Calculated properties

Sn2Ge2SeS7, sheet by GGA-PBE (remark: doubtful) -> EA 5.6 eV
Co₂ZnSn (No. 123), (1 1 0) slab, thickness t = 6.4 Å by GGA-PBEsol -> surface energy 1.3 J m-2
AlGa₃Sb₄ (No. 215) by PET-MAD-S 1.6+D3(BJ) (machine-learned potential) -> mixing energy relative to AlSb and GaSb in the F4̄3m structure 4.139 meV per atom
Hf3ZrTe3S2Se3 (Cm) by PBE+D3(BJ) -> mixing energy relative to Hf₃ZrS₅Se₃ and Hf₃ZrTe₅Se₃ in the Cm structure 4.250 meV per atom
InVC₂ (No. 156), N_C (next to 1 V), 25% N substitution by LDA -> mean density of states in a window of roughly ±0.4 eV centred on EF 0.506 states/eV per atom, spin polarization near the Fermi level 25.18 %, total magnetic moment per cell 0.834 Bohr magnetons, maximum site-projected spin moment 0.538 Bohr magnetons
HfNi, (010) thin film, thickness ~15 Å, Ti replacing the outermost Hf atoms by PW91 -> workfunction 4.0 eV
In2GaAlN4 (P3m1) by PET-OMat-S (machine-learned potential) -> average volume per atom 14 Å³ per atom
LaScTa₂O₈ (No. 8) by r²SCAN (remark: doubtful: it includes the strain energy of another functional's geometry) -> ΔEf -3.4 eV/atom
Ta₂VW₃ (No. 65), (0 1 0) slab, thickness t = 6.8 Å by GGA-PBE -> mean density of states in a window of roughly ±0.2 eV centred on EF 0.930 states/eV per atom
Sn4S5Te3 (R3m) by MACE-MPA-0 (machine-learned potential) -> ΔEf -0.3 eV/atom
TiO2(B) (C2/m) by MACE-MPA-0+D3(BJ) (machine-learned potential) -> average volume per atom 12 Å³ per atom [measured: TiO2 (P42/mnm): volume 10.41 Å³/atom (diffraction)]
3R-tungsten disulfide (No. 160), nanosheet, thickness of 2 layers by PBE+D3(BJ) (remark: doubtful) -> ionisation energy 5.2 eV [measured: WS2 (R3m): ionisation energy 5.74 eV (film, 1 layer)]
aluminum niobate (No. 36) by SevenNet-l3i5 (machine-learned potential) -> average volume per atom 13 Å³ per atom
Janus SnSSe, P_Se, 11.1% P-doped, under +0.75% (0001) epitaxial strain by HSE (remark: doubtful) -> total magnetic moment per cell 1 Bohr magnetons, maximum site-projected spin moment 0.146 Bohr magnetons
B2 potassium chloride by GGA-PBEsol -> calculated bandgap energy 5.0 eV [measured: KCl (Fm-3m): band gap 8.7 eV]
Al₄In₂P₂As₃Sb (No. 8) by GGA-PBEsol -> electron effective mass 0.10 m_0
CuInAl₄S₈ (No. 160), neutral V_S (next to 3 Al and 1 In), 28-atom simulation cell, with respect to the elemental phases by PET-OMat-S (machine-learned potential) -> defect formation enthalpy ΔHf 2.8 eV
CdZnO2 (Pmc21) by LDA (remark: doubtful: the gap is so narrow that the bands may be crossed or inverted) -> calculated Eg^dir 0.127 eV
ZnBi (Pbca), (001) surface, 4.1 Å film by r²SCAN -> EA 3.4 eV
TiMoSi₄ (No. 22), (1 1 0) slab, thickness t = 4.0 Å by GGA-PBEsol -> workfunction 4.3 eV
Li₂ZnSi₃ (No. 156), (112̄0) slab, thickness t = 6.1 Å by GGA-PBE -> workfunction 4.4 eV
Hf₂GaSi (No. 31) by GGA-PBEsol -> ΔEf -0.8 eV/atom
InAlN₂ (No. 156), neutral Al_In, simulation box of 36 atoms by HSE06@PBE -> calculated largest energy gap near the Fermi level 2.229 eV, calculated E_LUMO − E_HOMO 2.229 eV [measured: Al0.5In0.5N (alloy, wurtzite, P63mc): optical gap 2.56 eV (film, sputtered on sapphire, degenerate n-type 10^20-10^21 cm-3, Burstein-Moss shifted)]
Si₂GeSn (No. 156), (112̄0) slab, H-terminated 4.1 Å slab by GGA-PBEsol -> γ (relative to bulk and molecular H₂) 0.221 J m-2